Simulation summary

r²SCAN predicts that hexagonal AlAgO2 (P63/mmc) has a ΔEf of -2.18 eV/atom. r²SCAN+U predicts that tetragonal MnCa2F6 (P42/mnm) has a V/N of 14.9 Å³ per atom. r²SCAN gives trigonal AuGdTe2 (P3m1) a shear modulus μ of 16 GPa and an elastic modulus (E) of 44 GPa. PBEsol+DMFT at 600 K with a fixed double counting predicts that hexagonal CoTiSi (P-62m) has a magnetic-ion character at the poorer band edge in DMFT, set to 0 if gapless or if a wide band determines the gap of 0.00 %. r²SCAN+rVV10 gives monoclinic Ge4SiS6 (Cc) a ΔEf of -0.30 eV/atom. r²SCAN+rVV10 predicts that the (01-18) rhombohedral ordered Hg0.5Zn0.5Se surface (R3m) has a specific surface energy of 0.39 J/m^2. r²SCAN predicts that L10 MnGa (P4/mmm) has a net magnetic moment μ of 0.00 μ_B/atom. r²SCAN predicts that orthorhombic Ni4ThDy (Pmmm) has a density of states at the Fermi level of 0.849 per eV per atom. PBEsol+DMFT at 600 K with a fixed double counting, paramagnetic gives tetragonal CuTiZr (I4mm) a paramagnetic DMFT band gap of 0.0 eV, a DMFT mass enhancement of 1.09, an electronic specific heat coefficient γ per formula unit from dynamical mean-field theory of 4.2 mJ/(mol K²), a largest single-axis instantaneous local moment from dynamical mean-field theory of 1.66 μ_B and a largest long-lived local moment of the paramagnet along a single axis from dynamical mean-field theory of 0.10 μ_B. r²SCAN+rVV10 gives low-temperature Ti3Na2Cl8 a V/N of 21.8 Å³ per atom. Experiment gives it a volume of 22.04 Å³/atom (diffraction). r²SCAN predicts that hexagonal Ga3Ni2Eu (P6/mmm) has a net magnetic moment μ of 0.00 μ_B/atom. HSE06 predicts that beta-CuI (P63mc) has a theoretical E_gap of 2.71 eV. When CuI (zincblende, F-43m) is measured, the band gap is 3.1 eV. the RPA on a second structure type (on r²SCAN's orbitals) predicts that chalcopyrite MgGeAs2 has a random phase approximation (RPA) energy difference, α-NaFeO2-type minus given structure of 259 meV per atom and a magnitude of the RPA total-energy difference relative to the α-NaFeO2-type phase of 259 meV per atom. the RPA on formation and cohesion (on r²SCAN's orbitals) predicts that ullmannite-type IrSbS has a cohesive energy in the random-phase approximation of 4.82 eV/atom and a formation energy in the random phase approximation of -0.59 eV/atom. r²SCAN gives triclinic V5Mg8O16 (P1) a bulk elastic modulus of 168 GPa. r²SCAN predicts that cubic Ir4ThSr (F-43m) has a mass density of 16.00 g/cc, an energy above the lowest-energy combination of other phases of -15 meV per atom, an atomization energy per atom of 6.69 eV/atom and a density of states at the Fermi level of 0.45 per eV per atom. r²SCAN gives the (110) surface of CrGe (P213) a specific surface energy of 1.02 J/m^2. r²SCAN+rVV10 predicts that trigonal HgGeTe (P3m1) has a net magnetic moment μ of 0.00 μ_B/atom. the Wannier-Mott model (on r²SCAN's masses and permittivity) predicts that tetragonal AgBSe2 (I-42d) (remark: by the Wannier-Mott model) has a theoretical binding energy of the exciton associated with the optical gap of 0.04 eV. r²SCAN predicts that the (133) orthorhombic TaTiSi surface (Fddd) has a specific surface energy of 2.51 J/m^2. r²SCAN predicts that LiLa(CN2)2 (P21/m) has a ΔEf of -0.88 eV/atom. r²SCAN+rVV10 predicts that monoclinic MgCu2SiSeS3 (Cm) has a net magnetic moment μ of 0.00 μ_B/atom. r²SCAN+rVV10 gives the (11-22) hexagonal Ca5P3H surface (P63/mcm) a specific surface energy of 0.96 J/m^2. r²SCAN predicts that the (101) surface of baghdadite (ZrCa3Si2O9) has a specific surface energy of 1.12 J/m^2. r²SCAN gives cubic Na6S2O8ClF (Fm-3m) a shear modulus μ of 30 GPa and an elastic modulus (E) of 74 GPa. r²SCAN predicts that monoclinic Sb2AsSe2 (C2/m) has a net magnetic moment μ of 0.00 μ_B/atom. HSE06 predicts that orthorhombic ZnBa2O3 (Pnma) has a theoretical min. direct gap of 4.02 eV. HSE06 predicts that monoclinic MoLa2LiO6 (P21/c) has a theoretical E_gap of 1.64 eV. derived from r²SCAN and from AFQMC on cohesion (with the RPA's size correction) predicts that tetragonal ordered Mg0.5Zn0.5S (P-4m2) has a cohesive energy per unit volume (AFQMC) of 0.169 eV/Å³. r²SCAN+U predicts that monoclinic FeMg3O4 (C2/m) has a max. atomic moment of 3.41 μ_B, a saturation magnetisation μ_0M_s of 0.00 T and a lowest energy among non-FM spin configurations, referenced to FM of -4 meV per magnetic atom. r²SCAN gives Fe3Ir4 (I4/mmm) a shear modulus μ of 113 GPa and an elastic modulus (E) of 296 GPa. r²SCAN+rVV10 predicts that the (10-11) surface of BiInO2 (P63/mmc) has an E_vac − EF of 4.54 eV.